{"formula": "Ga4PAsSb2", "sg": "Pm", "xc": "SevenNet-l3i5 (machine-learned potential)", "remark": "without LO-TO splitting", "highest Γ-point phonon frequency [1/cm]": 322}
{"formula": "MnCo2Ge", "sg": "Fm-3m", "xc": "DFT (r2SCAN)", "remark": "without LO-TO splitting", "highest Γ-point phonon frequency [1/cm]": 283}
{"formula": "orthorhombic TaWN₂", "sg": "No. 25", "case": "biaxially strained by +1% in the (010) plane, cell otherwise fixed", "xc": "DFT-PBEsol", "remark": "without LO-TO splitting", "highest Γ-point phonon frequency [1/cm]": 583}
{"formula": "TiSTe", "case": "two-dimensional structure, isotropic in-plane strain of +2%", "xc": "DFT-PBE", "remark": "without LO-TO splitting", "highest Γ-point phonon frequency [1/cm]": 329}
{"formula": "rhombohedral cadmium dichloride (CdCl₂)", "sg": "No. 166", "case": "under uniaxial strain of -1.5% in the [11̄00] direction", "xc": "PET-OMat-S+D3(BJ) (machine-learned potential)", "remark": "without LO-TO splitting", "highest Γ-point phonon frequency [1/cm]": 223}
{"formula": "rhombohedral ordered Y₃Sc₀.₅In₀.₅N₄", "sg": "No. 166", "xc": "PET-OMat-S (machine-learned potential)", "remark": "without LO-TO splitting", "highest Γ-point phonon frequency [1/cm]": 561}
{"formula": "hcp copper", "case": "under uniaxial strain of +2% in the [112̄0] direction", "xc": "DFT-PBE", "remark": "without LO-TO splitting", "highest Γ-point phonon frequency [1/cm]": 239}
{"formula": "PbO", "case": "sheet", "xc": "AM05", "remark": "without LO-TO splitting", "highest Γ-point phonon frequency [1/cm]": 470}
{"formula": "anatase TiO2", "sg": "I41/amd", "case": "-1.2% biaxial strain in the (001) plane", "xc": "DFT-PBE", "remark": "without LO-TO splitting", "highest Γ-point phonon frequency [1/cm]": 629, "observed": "unstrained TiO2 (anatase, I41/amd): highest zone-centre phonon = 639 cm⁻¹ (powder, Raman)"}
{"formula": "orthorhombic ordered W₀.₅Mo₀.₅", "sg": "No. 65", "case": "under biaxial strain of -3.6% in the (001) plane", "xc": "DFT-PBE", "remark": "without LO-TO splitting", "highest Γ-point phonon frequency [1/cm]": 242}
{"formula": "tetragonal rutile tin(IV) oxide", "case": "biaxially strained by +1.6% in the (001) plane, cell otherwise fixed", "xc": "DFT-PBEsol", "remark": "without LO-TO splitting", "highest Γ-point phonon frequency [1/cm]": 695, "observed": "unstrained SnO2 (rutile, P42/mnm): highest zone-centre phonon = 777 cm⁻¹ (single crystal, B2g mode)"}
{"formula": "CsKPdF6", "sg": "F-43m", "xc": "DFT-PBEsol", "remark": "without LO-TO splitting", "highest Γ-point phonon frequency [1/cm]": 577}
{"formula": "ilmenite-type zinc tin trioxide", "sg": "No. 148", "case": "under biaxial strain of +1.5% in the (0001) plane", "xc": "rigid-ion Morse (force field)", "remark": "without LO-TO splitting", "highest Γ-point phonon frequency [1/cm]": 740}
{"formula": "orthorhombic dilithium metasilicate (Li₂SiO₃)", "sg": "No. 36", "xc": "DFT-PBEsol", "remark": "without LO-TO splitting", "highest Γ-point phonon frequency [1/cm]": 1013}
{"formula": "low quartz (silicon(IV) oxide)", "case": "under biaxial strain of -1.5% in the (0001) plane", "xc": "non-SCC DFTB (tight binding)", "remark": "without LO-TO splitting", "highest Γ-point phonon frequency [1/cm]": 1172, "observed": "unstrained SiO2 (P3221): highest zone-centre phonon = 1157 cm⁻¹ (1.5 K, infrared reflectivity fit)"}
{"formula": "tetragonal ordered AlP₀.₅As₀.₂₅Sb₀.₂₅", "sg": "No. 111", "case": "under uniaxial strain of -1.2% in the [110] direction", "xc": "DFT-PBE", "remark": "without LO-TO splitting", "highest Γ-point phonon frequency [1/cm]": 392}
{"formula": "trigonal ordered Ga₀.₅Al₀.₅P", "sg": "No. 156", "case": "0.5 GPa", "xc": "SevenNet-l3i5+D3(BJ) (machine-learned potential)", "remark": "without LO-TO splitting", "highest Γ-point phonon frequency [1/cm]": 425}
{"formula": "rhombohedral Al₂CTe", "sg": "No. 160", "case": "shear strain of +1.5% between the [11̄00] and [0001] directions", "xc": "PET-OMat-S (machine-learned potential)", "remark": "without LO-TO splitting", "highest Γ-point phonon frequency [1/cm]": 674}
{"formula": "wurtzite indium monoarsenide", "case": "under biaxial strain of -3% in the (0001) plane", "xc": "DFT-PBE", "remark": "without LO-TO splitting", "highest Γ-point phonon frequency [1/cm]": 216, "observed": "InAs (P63mc): highest zone-centre phonon = 217.2 cm⁻¹ (nanostructure, 78 K, Raman scattering)"}
{"formula": "trigonal ordered Mg₀.₂₅Zn₀.₇₅Se", "sg": "No. 156", "xc": "SevenNet-l3i5 (machine-learned potential)", "remark": "without LO-TO splitting", "highest Γ-point phonon frequency [1/cm]": 293}
{"formula": "KMgHBr2", "sg": "Pmmm", "xc": "DFT-PBEsol", "remark": "without LO-TO splitting", "highest Γ-point phonon frequency [1/cm]": 1340}
{"formula": "monoclinic ordered Si₀.₅Ge₀.₅", "sg": "No. 8", "case": "1 GPa", "xc": "GFN1-xTB (tight binding)", "remark": "without LO-TO splitting", "highest Γ-point phonon frequency [1/cm]": 440, "observed": "Si0.5Ge0.5 (diamond-type random alloy, Fd-3m): highest zone-centre phonon = 490 cm⁻¹ (film, 300 K, Raman scattering)"}
{"formula": "ScCuTe2", "sg": "P3m1", "xc": "PET-OMat-S+D3(BJ) (machine-learned potential)", "remark": "without LO-TO splitting", "highest Γ-point phonon frequency [1/cm]": 236}
{"formula": "cubic BaTi₂SnO₆", "sg": "No. 225", "xc": "MACE-MPA-0 (machine-learned potential)", "remark": "without LO-TO splitting", "highest Γ-point phonon frequency [1/cm]": 745}